With r²SCAN+rVV10, we obtain for orthorhombic Fe₃Al₂Si₄ (Cmcm) a spin moment per Fe atom of 0.00 Bohr magnetons.
With DFT-PBEsol, we obtain for YAG (Y₃Al₅O₁₂) a heat of formation of -3.36 eV/atom. Experiment gives it a formation enthalpy of -7177 kJ/mol (298 K, calorimetry).
With DFT (LDA), we obtain for orthorhombic BaMnF₄ (Cmc2₁) (remark: in its own antiferromagnetic order) a net magnetic moment μ of 0.00 μB/atom.
Calculations on Heusler Co₂MnGe with LAK yield a lattice parameter a of 5.785 Å. Experiment gives it a = 5.749 Å (Heusler).
With LAK, we obtain for α-Ta2C (P-3m1) a lattice parameter a of 3.129 Å and a c-axis lattice parameter of 4.983 Å. When Ta2C (P-3m1) is measured, a = 3.104, c = 4.941 Å (Mo2C type, pseudohexagonal).
With B3LYP, we obtain for Ba2HgS5 (Pnma) a calculated bandgap energy of 3.03 eV.
With r²SCAN0, we obtain for R-phase BiFeO₃ a heat of formation of -1.61 eV/atom.
With r²SCAN+rVV10, we obtain for B1 RbF an elastic modulus C33 of 73.2 GPa, an elastic modulus C44 of 8.5 GPa and an elastic modulus C66 of 8.5 GPa. When it is measured, the C44 is 9.3 GPa (NaCl type, single crystal, 298 K).
With rVV10, we obtain for rock-salt CaS (Fm3̄m) an atomic volume of 23.1 A^3/atom. In the lab, CaS (Fm-3m) shows a volume of 23.03 Å³/atom (diffraction).
With B3LYP, we obtain for zinc-blende AlP (F-43m) a modulus of elasticity in shear (isotropic) of 54.0 GPa, a Young's modulus of a randomly oriented polycrystal of 133 GPa, an isotropic Poisson's ratio of 0.235, an elastic modulus C11 of 134 GPa, an elastic modulus C12 of 58.8 GPa and an elastic modulus C13 of 58.8 GPa.
Calculations on cubic Ba₄Ag₃Ge₂₀ (Pm3̄n) with DFT-PBEsol yield a heat of formation of -0.30 eV/atom.
With revPBE, we obtain for hexagonal EuAuSb (P6₃/mmc) a compressional wave velocity vp of 2.88 km s⁻¹, a transverse sound velocity of 1.59 km s⁻¹ and a Debye temperature of 171 K.